Simulation summary

crystal, space group, system, functional, remark, result, lab value
chromium diarsenide (CrAs2), "P-6m2, no. 187", -, SCAN, -, formation energy per atom 0.03 eV/atom, -
Ag6HgGa, "P4/mmm, no. 123", -, r2SCAN meta-GGA, -, bulk modulus B 95 GPa, -
alpha2-trititanium aluminide, -, -, EAM (force field), -, volume 17.2 Å³ per atom, "volume 16.72 Å³/atom (300 K, diffraction)"
Y2Al3Si2, "C2/m, no. 12", -, r2SCAN meta-GGA, -, "near-Fermi-level density of states (DOS, window half-width ≈ 0.2 eV) 0.280 states/eV per atom", -
VSnO2, R-3m, -, DFT (PBEsol), -, volume 13.3 Å³ per atom, -
Ga2B4N3As3, "Amm2, no. 38", -, DFT-LDA, doubtful: it includes the strain energy of another functional's geometry, formation energy per atom 0.04 eV/atom, -
Ag4SbBi, F-43m, -, r2SCAN meta-GGA, -, formation energy per atom 0.15 eV/atom, -
FeIr4Al3, P4/mmm, -, r2SCAN meta-GGA, -, "near-Fermi-level density of states (DOS, window half-width ≈ 0.2 eV) 0.446 states/eV per atom; spin polarization near the Fermi level -48.89 %; shear modulus (VRH average) 112.7 GPa; VRH-averaged elastic modulus E 294.2 GPa; elastic modulus C11 421.0 GPa; elastic modulus C12 141.4 GPa", -
Y3Ir, Cmcm, at 4 GPa, r2SCAN meta-GGA, -, volume 25.6 Å³ per atom, -
Co6IrGe4, "P3m1, no. 156", -, MVS, -, net magnetic moment μ 0.62 μ_B/atom, -
AgCu5P, "P4/mmm, no. 123", +1.2% biaxial strain in the (100) plane, r2SCAN meta-GGA, -, "near-Fermi-level density of states (DOS, window half-width ≈ 0.2 eV) 0.324 states/eV per atom; strain energy 1.383 meV atom⁻¹; direction-averaged in-plane stress σip (positive for tension) 1.866 GPa", -
Al5PtCo2, I4/mmm, -, HSE06 hybrid DFT, -, bulk modulus B 158 GPa, -
TaNb2Co8Al, R3m, spins ferromagnetic, DFT (PBEsol), -, volume 12.0 Å³ per atom, -
Ce2AsCl2I, "P4mm, no. 99", -, DFT (PBEsol), -, lattice parameter a 4.345 Å; c 7.892 Å; theoretical density 6.163 g cm⁻³; average nearest-neighbor distance 2.968 Å; shortest Cl–neighbor distance in the first coordination shell 2.912 Å; distance from Cl to its farthest first-shell neighbor 3.072 Å, -
Ti6GeSb, "Pm-3, no. 200", -, MACE-MPA-0 (machine-learned potential), -, bulk modulus B 123 GPa, -
Nb4O5, "P42/nmc, no. 137", -2.4% biaxial strain in the (110) plane, MGGAC, -, "near-Fermi-level density of states (DOS, window half-width ≈ 0.4 eV) 0.242 states/eV per atom", -